DFT results

| Formula | Space group | Case | Method | Remark | Result | lab value |
|---|---|---|---|---|---|---|
| alpha-quartz silicon(IV) oxide | P3221, No. 154 | B interstitial (B_i), charge +1, C1 symmetry, local vibrational mode: the highest of 3 | PBEsol at r2SCAN's lattice | its lab check passed, but had no case like this; the structure may be metastable in r2SCAN | ν_harm 1571 cm-1 | - |
| N on O's site in amorphous In-Ga oxide (In:Ga = 1:5) | - | at an O site originally bonded to Ga at 1.84 Å, Ga at 1.90 Å, Ga at 1.98 Å, Fermi level at the conduction band minimum, against ½N2 and ½O2 | DD-PBE0 | a learned potential made the glass; not checked against measurements, and a related check on crystals missed; a single hole may be bound too weakly; one site in one model | E^f (q = 0) 4.59 eV | - |
| short-circuited W(110)/Pca2_1-Hf0.5Zr0.5O2(001)/W(110) heterostructure | - | 8 cation planes thick, ordered alloy, bcc W strained to fit the film, abrupt single-domain model, polarization counted from cubic fluorite, with 1/2 F added for each outermost cation at its top interface, at the top electrode | RPBE on r2SCAN+rVV10 geometries | the same calculation in r2SCAN+rVV10 missed its lab check; includes any change in the interface's bonding | change in electron barrier height on polarisation reversal (pointing away from the electrode minus towards it) -0.48 eV | - |
| slab model of the antipolar orthorhombic Pbca HfO2 (100) surface (free-standing, 6 cation layers) | - | indexed on a 10.0 × 5.2 × 5.0 Å cell, with 4 H2O taken up on each face per 26 Å² cell | one-shot HSE06 on r2SCAN+rVV10 orbitals and geometries | this method missed its lab check; some molecules are loosely bound and turn easily; sensitive to the arrangement of H; the k-mesh can miss a band edge | ionization energy from the bulk VBM averaged over both surfaces 8.71 eV | - |
| bare W(110) | - | surface W atom (bonded to 10 W, and to O of the adsorbate; 0.1 Å above the adsorbate-free surface's top heavy atom; one of 2 alike) beside reacted MoO2Cl2 (split into ClMoO2 (on W) and Cl (on W)), coverage 0.88 per nm² | RPBE ΔSCF on r2SCAN+rVV10 geometries | its lab check passed, but had no case like this; other products may be lower | binding energy E_b of the tungsten 4f7/2 level with respect to the Fermi energy after calibration to one experimental line 31.48 eV; ΔBE(W 4f7/2) vs. the substrate peak 0.08 eV | - |
| MgO | Fm-3m | B on Mg's site next to a vacancy of Mg, in its lowest form at each charge | DD-r2SCAN | not checked against measurements | Ω_rel at q = 0 1.3 Å^3 | - |
| HF/C54-TiSi2(001), clean surface | - | coverage 0.64 per nm², intact | rev-vdW-DF2 | not checked against measurements; the thin slab distorts; the surface is metastable, as it has a lower form | adsorption energy, defined as E(adsorbate/surface) − E(surface) − E(free adsorbate) -0.64 eV | - |
| Cu2O(100) with 5.6 bridging OH/nm² (model of native copper oxide) | - | reaction BuSH → SBu* + H* (by S-H scission; BuSH = butanethiol), 1.43 nm² cell | r2SCAN+rVV10 | - | q_B(reacting Cu, TS) from Bader charge analysis 0.57 e; q_B(reacting O, TS) from Bader charge analysis -1.18 e; q_B(reacting S, TS) from Bader charge analysis -0.26 e; q_B(reacting H, TS) from Bader charge analysis 0.27 e | - |
| 5-fold site on the ScF3(100) surface | - | reaction Sc(CH3)* + F* + Al(CH3)3(g) → Sc(CH3)2* + AlF(CH3)2(g) at a top Sc atom (originally bonded to 5 F), 1.62 nm² cell | rev-vdW-DF2//r2SCAN+rVV10 | not checked against measurements; a state may be metastable | ΔE_rxn for the ligand-uptake step 1.14 eV | - |
| H2/Ru(10-11) | - | - | optB88-vdW//rev-vdW-DF2 | the same calculation in rev-vdW-DF2 missed its lab check; some starts fell apart, so it may be short-lived | energy of adsorption (negative = exothermic) -0.47 eV | - |
| TaN(001)–amorphous Al2O3–TaN(001) junction | - | N atom (bonded to 5 Ta at 2.07 to 2.26 Å; in the electrode's outer plane) in a stack | PBEsol ΔSCF on r2SCAN geometries | atoms' shifts narrowly missed their lab check; one small model of the interface; the stack has a lower, rebuilt form | binding energy of the nitrogen 1s core level from the Fermi energy, calibrated using one experimental line 398.23 eV; N 1s core-level shift (CLS) with respect to the mean line inside the electrode -0.03 eV; initial-state contribution to the N 1s core-level shift relative to the mean line inside the electrode -0.03 eV; final-state contribution to the N 1s core-level shift relative to the mean line inside the electrode 0.00 eV | - |
| PtCu3 | Pm-3m | - | DFT-HSE06 | not checked against measurements | areal ballistic conductance for transport normal to the (001) plane 0.744 ×10¹⁵ S/m²; areal ballistic conductance for transport normal to the (110) plane 0.807 ×10¹⁵ S/m²; areal ballistic conductance for transport normal to the (111) plane 0.835 ×10¹⁵ S/m²; average Sharvin conductance per unit area over all plane orientations 0.791 ×10¹⁵ S/m² | - |
| Cl⁺ fragment ion production via e⁻ + MoCl(CO) → Mo(CO) + Cl⁺ + 2e⁻ in the gas phase | - | - | CCSD(T)//ωB97X-D3(BJ) | not checked against measurements | thermodynamic threshold energy at 0 K 17.72 eV | - |
| In-Ga-Zn oxide (amorphous, 4:2:3 metal atomic ratio) | - | In atom (neighbours O at 2.12, 2.14, 2.21, 2.28 and 2.37 Å; H at 1.82 Å; nearest metal Zn at 3.06 Å; 1.82 Å from the defect) at interstitial H (charge -1; as H on metal; nearest metals In at 1.8 Å, In at 2.0 Å, Ga at 2.1 Å, In at 2.6 Å and In at 3.5 Å) | r2SCAN ΔSCF | not checked against measurements; a learned potential made the glass; usually not the lowest form at this charge; without the cell's charged background, about 0.2 eV higher per unit of positive charge | In 3d chemical shift in binding energy, referenced to the average of all In sites in the defect-free film -0.23 eV | - |
| Mo (molybdenum) | Im-3m, No. 229 | Si_Mo at the 1/2⟨111⟩ screw dislocation, Burgers vector 1/2⟨111⟩, line along ⟨111⟩, one defect per 8.1 Å of line | DFT-PBEsol | the same calculation in r2SCAN missed its lab check in other metals | E_b to the dislocation, positive if attractive 0.54 eV | - |
| a-InGaZnO4 with a surface OH coverage of 6.9 per nm² | - | reaction MoO2Cl2 → MoO2Cl* + Cl* at a full inhibitor layer of butanethiol (bound by BuSH + OH* → C4H9S* + H2O; 5.2 per nm²), 1.16 nm² cell, gas at 10 Pa | transition-state theory on HSE06-D3(BJ)//r2SCAN+rVV10 | not checked against measurements; an unconfirmed saddle; one patch of a glass that a learned potential made; the product can fall back, so it assumes a further step that takes 1 s; the slab has a lower form; with estimated vibrations | lg(r_net / s⁻¹) per site, competing pathways excluded, T = 250 °C -13.0; lg(r_net / s⁻¹) per site, competing pathways excluded, T = 400 °C -13.1; lg(r_net / s⁻¹) per site, competing pathways excluded, T = 550 °C -13.0 | - |
| NiSi2 (nickel disilicide) | Fm-3m, No. 225 | P randomly substituted for Si, 5.8 per 100 lattice sites, or 9% of the Si sites | r2SCAN on PBEsol geometries | - | density of states at the Fermi level 0.29 states/(eV atom) | - |
| Hf on In's site with added H near the interface of amorphous Al2O3 on amorphous In3GaZn2O8 | - | 2.4 Å into the amorphous In3GaZn2O8 from interface 1 | DFT-r2SCAN | one site in one model; not checked against measurements | binding energy E_b referenced to an isolated H atom, positive for a bound state, for the Fermi level at the valence band maximum of amorphous In3GaZn2O8 4.42 eV; binding energy of H relative to a free H atom (positive if bound), Fermi level at midgap of amorphous In3GaZn2O8 3.83 eV; hydrogen binding energy (positive when bound, relative to the free atom) for E_F at the bottom of the conduction band of amorphous In3GaZn2O8 3.24 eV | - |
| Si–H bond cleavage in the silicon cluster model SiH(SiH3)2-H by HF2⁻ in aqueous solution | - | 2 further explicit waters, etchant at 1 mol/L, associative path | ωB97M-V/SMD//B3LYP-D4 | this method missed its lab check | ΔG_RC relative to isolated reactants (T = 25 °C) 29.2 kJ/mol; G(TS1) − G(separated reactants) for Si–F formation at 25 °C 70.9 kJ/mol; G(adduct intermediate) − G(separated reactants) at 25 °C 63.1 kJ/mol; Gibbs free energy of TS2 (Si–H bond cleavage with H transfer) relative to the separated reactants at 25 °C 76.7 kJ/mol; free energy of the product complex with respect to the isolated reactants at 25 °C -50.5 kJ/mol | - |
| Hf0.5Zr0.5O2 in the centrosymmetric orthorhombic Pbcn structure with scandium substituting for 6.25% of the cations and fluorine for 3.12% of the anions | - | stress-free, one quasi-random Hf15Zr15Sc2O62F2 cell | r2SCAN+rVV10 | not checked against measurements | shortest axis of the pseudocubic unit cell 4.945 Å; middle pseudocubic lattice parameter 5.211 Å; longest pseudocubic lattice constant 5.697 Å | - |
| Ru2Si3 | Pbcn | - | rev-vdW-DF2 | - | cell volume per atom 13.9 Å³/atom | volume = 13.45 Å³/atom (diffraction) |
| Si0.5Ge0.5(100) with Si–OH and Ge–H on every dimer, alternating sides along the dimer row | - | surface Ge atom (bonded to H, 2 Ge and Si; 1.5 Å below the surface's top heavy atom) | r2SCAN ΔSCF on r2SCAN+rVV10 geometries | one random arrangement of the alloy; a 3p hole stands in for the 3d one | Ge 3d5/2 core-electron binding energy (CEBE) relative to vacuum after calibration to a single measured line 33.49 eV; ΔBE(Ge 3d5/2) vs. the substrate peak 0.17 eV; initial-state component of the Ge 3d5/2 binding energy shift with respect to the substrate line 0.00 eV; core-hole screening contribution to the Ge 3d5/2 BE shift relative to the substrate signal 0.17 eV | - |
| aqueous-phase addition reaction [MoO4]²⁻ + C2H5NO2 → [MoO3(C2H4NO2)(OH)]²⁻ | - | ligand, in any protonation state: glycinate | PBE0-D3(BJ)/SMD//B3LYP-D4 with no outer waters | not checked against measurements, and ωB97M-V/SMD's mean absolute error on binding constants is 8.1 log units | log K at 25 °C -3.8 | - |
| 4H-polytype SiC, (0001) surface with bilayer steps, remaining dangling bonds terminated by H | - | reaction Cl* → Cl(g) (desorption of a radical) at a surface C atom at a step's edge, a neighbouring C bears H, 2.62 nm² cell | RPBE//r2SCAN+rVV10 | not checked against measurements | E_des 2.67 eV | - |
| A15 V3As | Pm-3n, No. 223 | r2SCAN structure | DFT-HSE06 | this method found a gap on its coarse mesh, which may be false | Fermi velocity averaged over the Fermi surface 3.32 ×10⁵ m/s | - |
| gas-phase reaction AlBr3(CO) → AlBr3 + CO | - | - | a collision-limit estimate on ωB97M-V//PBE0-D3(BJ) | not checked against measurements; at the collision or kT/h limit | maximum possible log10 k∞ at 300 °C, k∞ in s⁻¹ 13.1; maximum possible log10 k∞ at 400 °C, k∞ in s⁻¹ 13.1 | - |
| bixbyite (Ia-3) Y2O3 with a hydroxylated (111) face carrying bridging OH at an areal density of 3.1 nm⁻² | - | C atom (in C6H6N; bonded to H and 2 C; C-C 1.38 to 1.40 Å; one of 2 alike) of the adsorbed product of the step OH* + aniline → NHPh* + H2O, coverage 0.52 per nm² | HSE06 ΔSCF on r2SCAN+rVV10 geometries | its lab check passed, but had no case like this; the product may have lower forms | BE(C 1s) relative to E_vac of the surface prior to adsorption (single-line experimental calibration) 289.06 eV | - |
| V_O in amorphous In-Zn-O (In:Zn = 2:1 at. ratio) | - | 168-atom sample no. 3, Fermi level at the conduction band minimum, against ½O2 | HSE06 (relaxed in HSE06) | a learned potential made the glass; not checked against measurements; corrected for the glass's own relaxation; a lower path may be missing | E_form,min + E_mig (long-range), charge +2 2.45 eV | - |
| adsorbate-free monoclinic ZrO2(-111) surface | - | ordered monolayer of the sulfonic acid C12H26O3S (R-SO3H → RSO3* + H*, R = dodecyl, H* on a surface anion), 4.51 molecules per nm², 2 per cell | rev-vdW-DF2 | not checked against measurements | reaction energy per molecule relative to the uncoated surface and gas-phase molecules (negative = favorable) -3.10 eV; reaction energy per unit area relative to the uncoated surface and gas-phase molecules (negative = favorable) -14.0 eV/nm² | - |
| gaseous FeCpCl | - | name: chloro(cyclopentadienyl)iron | ωB97M-V//ωB97X-D3(BJ) | - | Fe(3d) character of the hole left by vertical ionisation 97 %; root-mean-square orbital radius r_rms of the electron removed by vertical ionization 0.9 Å | - |
| HCN(ads) → CN(ads) + H(ads) on NiAl(110) with mixed Al/Ni termination | - | - | r2SCAN+rVV10//rev-vdW-DF2 | the same calculation in rev-vdW-DF2 missed its lab check | barrier height from the adsorbed reactant to the transition state 1.09 eV; transition-state energy referenced to the vapour-phase reactant -0.43 eV | - |
| the reaction IrH(PF3)4* → IrH(PF3)3* + PF3* on Ir(111) | - | - | RPBE//rev-vdW-DF2 | no saddle, as the path falls straight to the products; further bonds break past the saddle | peak energy of the proposed reaction pathway with respect to the gaseous reactant 1.49 eV | - |